Simulation summary

Mg<sub>6</sub>CrWN<sub>8</sub> [Cm] / r²SCAN / atomic volume 11.9 Å³ per atom
LaPd4Sn2 [I4/mcm] / GGA-PBEsol / atomic volume 19.5 Å³ per atom
BeCdHg<sub>3</sub>S<sub>5</sub> [P1] / SevenNet-0 (machine-learned potential) / atomic volume 23.7 Å³ per atom
MgHg<sub>3</sub>SeTe<sub>3</sub> [Cm] / MACE-MPA-0 (machine-learned potential) / atomic volume 34.7 Å³ per atom
RbVN<sub>2</sub> [I-42d] / GGA-PBEsol / atomic volume 16.8 Å³ per atom
Cu<sub>8</sub>In [I4/mmm] / SOGGA / atomic volume 12.2 Å³ per atom
Li4Nb4SO7 [Cm] / MACE-MPA-0+D3(BJ) (machine-learned potential) / atomic volume 10.5 Å³ per atom
La<sub>4</sub>NiPt<sub>5</sub>Mn<sub>2</sub>Si<sub>8</sub> [Fmm2] / SevenNet-l3i5 (machine-learned potential) / atomic volume 17.8 Å³ per atom
TaNb<sub>5</sub>Te<sub>8</sub> [Pm] / r²SCAN / atomic volume 26.4 Å³ per atom
Y2SeSTe [Imm2] / r²SCAN / atomic volume 31.3 Å³ per atom
Cs<sub>2</sub>MgBr<sub>3</sub>Cl [Immm] / r²SCAN / atomic volume 35.4 Å³ per atom
Y<sub>2</sub>Sc<sub>2</sub>Ge<sub>2</sub>N [I4/mmm] / r²SCAN / atomic volume 20.0 Å³ per atom
RbNaPb2Sb2 [Cm] / GGA-PBEsol / atomic volume 35.7 Å³ per atom
Fe4Pt4Ni5 [I4/m] / GGA-PBEsol / atomic volume 12.3 Å³ per atom
Zr<sub>3</sub>Rh<sub>2</sub>PdAl<sub>3</sub> [P-62m] / MS-PBEl / atomic volume 17.3 Å³ per atom
HfZr7C4N [R3m] / PET-MAD-S 1.6 (machine-learned potential) / atomic volume 15.9 Å³ per atom
LaZn<sub>3</sub>Si [I4mm] / GGA-PBEsol / atomic volume 18.2 Å³ per atom
Ru5Rh [Cm] / GGA-PBEsol / atomic volume 13.3 Å³ per atom
MnPtF<sub>6</sub> [R-3] / r²SCAN (remark: not the ground state) / atomic volume 13.3 Å³ per atom; vs lab value: volume = 13.30 Å³/atom (diffraction)
La<sub>4</sub>Zn<sub>4</sub>SiGe<sub>3</sub> [Imm2] / PET-OMAD-S (machine-learned potential) / atomic volume 22.2 Å³ per atom
Fe<sub>4</sub>NiAl<sub>5</sub> [P4/mmm] / MACE-MPA-0 (machine-learned potential) / atomic volume 11.7 Å³ per atom
CdZn<sub>4</sub>Se<sub>2</sub>Te<sub>3</sub> [R3m] / HSE / atomic volume 27.8 Å³ per atom
CdZn<sub>3</sub>S<sub>2</sub>Se<sub>2</sub> [Cm] / r²SCAN / atomic volume 22.5 Å³ per atom
Ag<sub>4</sub>CuAuV<sub>2</sub>Te<sub>8</sub> [I-4m2] / r²SCAN / atomic volume 31.1 Å³ per atom
GaBiO<sub>4</sub> [Cmmm] / vdW-DF3-opt2 / atomic volume 12.1 Å³ per atom
Pt<sub>2</sub>Te [P6<sub>3</sub>/mmc] / r²SCAN / atomic volume 19.6 Å³ per atom
YCu<sub>4</sub>P<sub>2</sub> [P4<sub>2</sub>/mnm] / r²SCAN / atomic volume 14.0 Å³ per atom
AlGa<sub>3</sub>Te<sub>3</sub>Se [Cm] / rev-vdW-DF2 / atomic volume 29.3 Å³ per atom
GaAl3InBP6 [Cm] / GFN1-xTB (tight binding) / atomic volume 20.7 Å³ per atom
Pd<sub>2</sub>CuSn<sub>4</sub> [R-3m] / r²SCAN / atomic volume 20.8 Å³ per atom
Pb3SeTe2 [Pmmn] / GGA-PBEsol / atomic volume 31.6 Å³ per atom
bismuth tungstate [C2/m] / PET-OMat-S+D3(BJ) (machine-learned potential) / atomic volume 14.1 Å³ per atom; vs lab value: volume = 14.40 Å³/atom (diffraction)